Simulation summary

Within r²SCAN, Be2Sn2P3As [C2] (-2.4% biaxial strain in the (001) plane) (remark: doubtful) is found to have a mean electronic relative permittivity of 10.23 and a long-wavelength refractive index (mean over directions) of 3.198.
CsAsSTe [R3m] was studied in GAM (remark: doubtful), where its mean electronic relative permittivity equals 11.52 and its long-wavelength refractive index (mean over directions) equals 3.394.
Within GGA-PBEsol, zincblende zinc telluride (+3% shear strain between [001] and [110]) (remark: doubtful) is found to have a mean electronic relative permittivity of 9.134 and a long-wavelength refractive index (mean over directions) of 3.022. When unstrained ZnTe (F-43m) is measured, the electronic permittivity is 7.28 and the refractive index is 2.79 (at 1064 nm).
Sr2Ag2SeTeF2 [P4mm] was studied in GGA-PBEsol (remark: doubtful), where its mean electronic relative permittivity equals 6.296 and its long-wavelength refractive index (mean over directions) equals 2.509.
KNaAsH [P3m1] was studied in AK13, where its mean electronic relative permittivity equals 3.332 and its long-wavelength refractive index (mean over directions) equals 1.825.
Within GGA-PBEsol, MgZnC2N4 [R-3m] (1 + 1 superlattice) is found to have a mean electronic relative permittivity of 4.022, a mean lattice thermal conductivity at 300 K of 6.319 W/(m K), a lattice thermal conductivity across the c axis at 300 K of 6.491 W/(m K), a lattice thermal conductivity along the c axis at 300 K of 5.976 W/(m K), a mean lattice thermal conductivity at 300 K with a single isotope of each element of 6.372 W/(m K) and a long-wavelength refractive index (mean over directions) of 2.006.
half-Heusler ZrPdGe was studied in AM05 (remark: doubtful), where its mean electronic relative permittivity equals 19.09 and its long-wavelength refractive index (mean over directions) equals 4.370.
BaBeAsH [P3m1] was studied in r²SCAN, where its mean electronic relative permittivity equals 8.299 and its long-wavelength refractive index (mean over directions) equals 2.881.